DFT results

PtRh2Cd in Cmmm, on the lattice of PtRh2Zn by DFT (r2SCAN) → lowest optical phonon at the zone centre (negative if imaginary) 75.65 cm⁻¹
BaSe2S in No. 113, -3% uniaxial strain along [100] by PBEsol+D3 → lowest optical phonon at the zone centre (negative if imaginary) 63.91 cm⁻¹
tetragonal TiSrO3 in No. 140 by N12 → lowest optical phonon at the zone centre (negative if imaginary) -127.9 cm⁻¹
cobalt boride (CoB) in No. 62, +3% shear strain between [001] and [010] by HISS → lowest optical phonon at the zone centre (negative if imaginary) 189.6 cm⁻¹
intermetallic MgSc2Al in No. 225 by SG4 → lowest optical phonon at the zone centre (negative if imaginary) 211.9 cm⁻¹
6H-SiC in P63mc, -1% biaxial strain in the (10-10) plane by DFT (PBEsol) → lowest optical phonon at the zone centre (negative if imaginary) 138.7 cm⁻¹, mean electronic relative permittivity 7.143, long-wavelength refractive index (mean over directions) 2.673 [experimental value: unstrained SiC (6H, P63mc): electronic permittivity 6.7 (300 K), refractive index 2.7]
H3SBr in No. 160, +1.5% uniaxial strain along [1-100] by BEEF-vdW (remark: doubtful: it relaxed to a cell whose proportions differ from the given one's by over 8%) → lowest optical phonon at the zone centre (negative if imaginary) 91.67 cm⁻¹
AsSI in No. 12 by vdW-DF3-opt2 → lowest optical phonon at the zone centre (negative if imaginary) -36.09 cm⁻¹
Mn3HgS3Te in Pmm2 by DFT (r2SCAN) (remark: not the ground state) → lowest optical phonon at the zone centre (negative if imaginary) 19.52 cm⁻¹
intermetallic CaPdAl6 in No. 123, -0.8% biaxial strain in the (001) plane by DFT (PBEsol) → lowest optical phonon at the zone centre (negative if imaginary) 101.5 cm⁻¹
silver phosphide (AgP2) in No. 14, -1% biaxial strain in the (100) plane by DFT (PBEsol) → lowest optical phonon at the zone centre (negative if imaginary) 56.00 cm⁻¹, mean lattice thermal conductivity at 300 K 1.412 W/(m K), mean lattice thermal conductivity at 300 K with a single isotope of each element 1.413 W/(m K) [experimental value: unstrained AgP2 (P21/c): thermal conductivity 1.2 W/(m K) (polycrystal, 295 K, less the electrons' part, lattice part of the measured thermal conductivity)]
K2NiF4-type Ca2SiO4, +2% biaxial strain in the (100) plane by rev-vdW-DF2 → lowest optical phonon at the zone centre (negative if imaginary) 189.1 cm⁻¹